Simulation summary

cubic RbPbBr3 [Pm-3m, #221], same cell size and shape as CsPbBr3 / DFT (LDA) / calculated E_g 1.4 eV
Ga3P2As [P3m1, #156], same cell size and shape as In3P2As / DFT-PBE (remark: doubtful) / G_VRH 29.53 GPa / isotropic Young's modulus in the Voigt–Reuss–Hill (VRH) scheme 57.38 GPa / single-crystal elastic constant C11 58.03 GPa / single-crystal elastic constant C12 -0.24 GPa / single-crystal elastic constant C13 -3.60 GPa / single-crystal elastic constant C33 61.70 GPa
W4MoN5 [Cm], at 8 GPa / DFT-PBE / D(E) averaged from about 0.2 eV below to about 0.2 eV above E_F 0.528 states/eV per atom
BiScN2 [C2/m, #12] / DFT-PBEsol / ρ 8.441 g/cm³ / average nearest-neighbor distance 2.261 Å / a-axis lattice constant 11.16 Å / unit-cell parameter b 3.362 Å / lattice parameter c 6.035 Å / ∠(a, c) of the conventional cell 101.4 °
SiO2 [Cc, #9], -1.5% [100] uniaxial strain / PBE+D3 / electron effective mass 0.81 m_e [experiment: SiO2 (amorphous): electron mass = 0.5 m_e (film, tunnelling effective mass, thermally grown thin oxide, Fowler-Nordheim tunnelling)]
KNaMn4O9 [C2/m] / PBE+U / V/N 13 Å3/atom
B20 CoSi / DFT-PBE / V/N 11 Å3/atom
CuPt-ordered InGaAs2 / r2SCANh / calculated lowest direct band-gap energy E_dir 0.307 eV [experiment: Ga0.5In0.5As (alloy, F-43m): band gap = 0.81 eV]
Cd3ZnSeTe3 [R3m] / Stillinger-Weber (force field) / G_VRH 23.21 GPa / isotropic Young's modulus in the Voigt–Reuss–Hill (VRH) scheme 60.15 GPa / single-crystal elastic constant C11 82.41 GPa / single-crystal elastic constant C12 33.70 GPa / single-crystal elastic constant C13 30.84 GPa / single-crystal elastic constant C33 85.84 GPa
Cd3Hg3Zn2Se8 [Cmm2, #35], +2.4% (001) biaxial strain / DFT-r2SCAN / ΔE vs. the undeformed cell 4.492 meV/atom / average of the two in-plane principal stresses (tension taken as positive) 1.076 GPa
InGa5P6 [P3m1] / GFN1-xTB (tight binding) / G_VRH 35.69 GPa / isotropic Young's modulus in the Voigt–Reuss–Hill (VRH) scheme 91.76 GPa / single-crystal elastic constant C11 120.2 GPa / single-crystal elastic constant C12 52.03 GPa / single-crystal elastic constant C13 36.39 GPa / single-crystal elastic constant C33 152.0 GPa
CaCo2CO [Fmmm], at 4 GPa / DFT-PBE / a-axis lattice constant 7.276 Å / unit-cell parameter b 8.604 Å / lattice parameter c 8.735 Å / ρ 4.518 g/cm³ / average nearest-neighbor distance 1.984 Å / minimum distance from Ca to its nearest neighbors 2.911 Å
K2Na2H4SeS3 [Cm, #8] / HSE03 / calculated E_g 3.7 eV
MoWO6 [P4mm, #99], (001) biaxial strain, ε_∥ = +2.25%, ε_⊥ = 0 / DFT-r2SCAN / calculated E_g 0.4 eV
In3AlN4 [C2/m] / DFT-r2SCAN / hole effective mass (harmonic mean over directions) 0.844 m_e
MnCoPdNi [Pmmm, #47], -1% (100) biaxial strain / DFT (LDA) / D(E) averaged from about 0.2 eV below to about 0.2 eV above E_F 1.434 states/eV per atom / Fermi-surface average of v_F 2.177 10⁵ m/s / spin polarization ratio near the Fermi energy -10.75 % / maximum site-projected spin moment 3.044 μB
In4GaAlAs6 [Cm, #8] / MACE-MPA-0 (machine-learned potential) / V/N 28 Å3/atom
BaSrTi2O6 [I4mm] / rigid-ion Morse (force field) (remark: doubtful) / V/N 12 Å3/atom
MgSc2PbO6 [P-6m2, #187] / DFT-PBE / enthalpy of formation -2.3 eV/atom
In3GaN4 [P3m1, #156], +1.2% (10-10) biaxial strain / GFN1-xTB (tight binding) / V/N 16 Å3/atom
Tb3Fe2Pd2Pb4 [Immm, #71] / DFT-PBE / V/N 23 Å3/atom
RbZn4As3 [P4/mmm, #123], -1.5% (001) biaxial strain / DFT-r2SCAN / V/N 22 Å3/atom [experiment: unstrained RbZn4As3 (P4/mmm): volume = 22.52 Å³/atom (200 K, diffraction)]
2H-TaS2 / PBE+D3(BJ) / V/N 18 Å3/atom [experiment: volume = 19.18 Å³/atom (diffraction)]
PtB2CrO6 [R-3] / PBE+U / V/N 10 Å3/atom